DFT results

Compound, Symmetry, Case, Functional, Result
Sc15CmO24, No. 148, -, r2SCAN, heat of formation -3.82 eV/atom
LiY2AsO6, No. 14, (011) facet, r2SCAN, surface energy σ 1.33 J/m2
W3Ru2SiC, No. 227, -, r2SCAN, cell volume per atom 13.0 A^3/atom
CsRbCu2TiSnO6, No. 11, -, r2SCAN+rVV10, modulus of rigidity 15 GPa; Young's modulus 38 GPa
Ti5Ge4, No. 62, (111) facet, r2SCAN, surface energy σ 1.84 J/m2
Ir5Si4, No. 166, -, r2SCAN, cell volume per atom 13.8 A^3/atom
Sc3IrV4O16, No. 3, -, r2SCAN+U, density ρ 5.28 g cm⁻³; formation energy with respect to competing phases 63 meV per atom
As2Te2Se, No. 166, (0001) facet, r2SCAN+rVV10, VBM depth below vacuum 4.98 eV
LaMgGe, No. 63, -, r2SCAN, cell volume per atom 28.8 A^3/atom
Ca5Sn2Te8, No. 71, -, r2SCAN, heat of formation -1.30 eV/atom
Rb2Ba2Mn3TeO12, P-3m1, -, r2SCAN+U, K0 64 GPa
Cu2W4O13, No. 9, -, r2SCAN, modulus of rigidity 33 GPa; Young's modulus 83 GPa
FeCo2Si6, No. 164, -, r2SCAN, maximum magnetic moment on an individual atom 0.66 μ_B; volume magnetization μ0M 0.00 T; abs((N_↑ − N_↓)/(N_↑ + N_↓)) at EF 0.00 %; magnetic energy difference ΔE = E_other − EFM (lowest-energy other order) -5 meV per magnetic atom
Sr2ZnTaO5F, Pc, ion: Mn2+, "a hybrid's calculation of manganese's light (HSE06 ΔSCF on r2SCAN+U's structure, scaled to measurement)", luminescence energy of divalent manganese 1.58 eV
ThZrO4, No. 15, oxygen monovacancy (V_{O}), "the study of a defect (r2SCAN, against HSE06's band edges)", "oxygen vacancy formation energy (oxygen-poor limit, EF at midgap) -0.63 eV"
Zr2O3, No. 115, -, PBEsol, cell volume per atom 11.1 A^3/atom
Rh2In3Sb, I-4m2, -, r2SCAN, modulus of rigidity 43 GPa; Young's modulus 114 GPa
MgAl2O4 spinel, No. 227, -, DD-RSH-CAM, "calculated DD-RSH-CAM direct–fundamental gap difference Eg,dir − Eg 0.00 eV"
ReAu11Bi6Sb12Te6, No. 147, -, r2SCAN, heat of formation -0.01 eV/atom
HfNbAl2, No. 139, (112) facet, r2SCAN, workfunction 4.42 eV
MnFeCo, No. 11, (104) facet, r2SCAN, surface energy σ 2.19 J/m2
SrSiO2(OH)2, No. 9, -, r2SCAN, density ρ 3.47 g cm⁻³; formation energy with respect to competing phases -2 meV per atom; cohesion energy 5.23 eV/atom
CoNi3GaGe3, No. 31, -, r2SCAN, K0 151 GPa
La3GaHf5Se3S10, No. 12, -, r2SCAN, particle elongation (Gibbs–Wulff construction) 1.15; fraction of the Wulff shape covered by the predominant {hkl} family 88 %